Computed values

We ran GW (G0W0@PBEsol) on lanthanum oxychloride (LaOCl) (space group P4/nmm) (at 4.5 gigapascals) and found that its calculated band gap is 6.1 eV.
We ran BKS (force field) on β-cristobalite silica (space group I-42d) (under biaxial strain of -1.5% in the (001) plane) and found that its atomic volume is 16 A^3/atom. Measurements on unstrained SiO2 (P3121) find a volume of 12.56 Å³/atom (diffraction).
We ran GGA-PBEsol on CuPt2 (space group P-3m1) and found that its crystallographic density Dx is 17.99 g/cc, its avg. NN distance rNN is 2.616 Å, its unit-cell edge length a is 2.714 Å, its c is 6.565 Å and its mean distance d_avg of the 12 nearest atoms from the Pt site is 2.723 Å.
We ran r²SCAN on AlCuMoW (space group F-43m) and found that its K0 is 206 GPa.
We ran GW (G0W0@PBEsol) on Ca3PCl3 (space group Pm-3m) (+3% biaxial strain in the (001) plane) and found that its calculated band gap is 3.5 eV.
We ran HSE06@PBE on zinc-blende silicon carbide (under biaxial strain of +1.5% in the (110) plane) and found that its calculated minimum direct band gap is 5.530 eV. In the lab, unstrained SiC (cubic, F-43m) shows a smallest direct gap of 6.0 eV (300 K).
When NaTl-type CdLi (space group Fd-3m) is calculated with r²SCAN, the near-Fermi-level density of states (DOS, window half-width ≈ 0.2 eV) is 0.315 states/eV per atom and the mean Fermi velocity ⟨vF⟩ is 10.83 10⁵ m/s.
When HfSiC2 (space group P3m1) (-0.8% uniaxial strain along [1-100]) is calculated with SevenNet-0 (machine-learned potential), the atomic volume is 13 A^3/atom.